Calculated properties

* chalcocyanite (CuO4S): r2SCAN+D4 a-axis lattice constant 8.377 angstrom, lattice constant b 6.623 angstrom, cell parameter along the c axis 4.838 angstrom; vs expt.: a = 8.409, b = 6.709, c = 4.833 Å (crystal structure refinement, on the paper's own axes)
* tetragonal WSi2 [I4/mmm]: revTPSS volume per atom 13.3 Å³ per atom; vs expt.: volume 13.48 Å³/atom (diffraction)
* Na2O7Ti3 [P21/m]: revPBE volume per atom 12.8 Å³ per atom; vs expt.: volume 12.16 Å³/atom (diffraction)
* hexagonal Pd2Ge [P-62m]: HSEsol magnetic moment per atom 0.00 μ_B/atom
* hP12-WB2 [P63/mmc]: PBE+D3 bulk modulus B0 338 GPa; vs expt.: bulk modulus 349 GPa (powder, ultrasonic)
* chalcopyrite As2CdGe [I-42d]: r2SCAN+rVV10 elastic tensor component C33 83.3 GPa, elastic tensor component C44 42.4 GPa, elastic tensor component C66 39.9 GPa; vs expt.: C33 83.4 GPa (chalcopyrite, single crystal, 290 K, ultrasonic wave velocity), C44 43.2 GPa (single crystal), C66 42.3 GPa (single crystal)
* PrRu4P12 [Im-3]: revTPSS polycrystalline shear modulus G 102 GPa, E_iso 257 GPa, ν_iso 0.253, elastic tensor component C11 310 GPa, elastic tensor component C12 105 GPa, elastic tensor component C13 105 GPa
* As2In2Sr [P63/mmc]: HSEsol elastic tensor component C33 98.6 GPa, elastic tensor component C44 32.7 GPa, elastic tensor component C66 36.7 GPa
* Ba3Sr2Ti5O15 [C2/m]: r2SCAN0 a-axis lattice constant 16.675 angstrom, lattice constant b 5.563 angstrom, cell parameter along the c axis 6.814 angstrom, ∠(a, c) 105.80 degrees
* γ-BrCu [F-43m]: PBE0 bulk modulus B0 42 GPa; vs expt.: bulk modulus 36.6 GPa (powder, high-pressure neutron diffraction)
* delafossite AgInO2: r2SCAN+D4 a-axis lattice constant 3.271 angstrom, cell parameter along the c axis 18.923 angstrom; vs expt.: a = 3.277, c = 18.878 Å (diffraction)
* Cl7Nb3Se5 [P21/m]: rVV10 a-axis lattice constant 7.631 angstrom, lattice constant b 12.823 angstrom, cell parameter along the c axis 8.059 angstrom, ∠(a, c) 106.43 degrees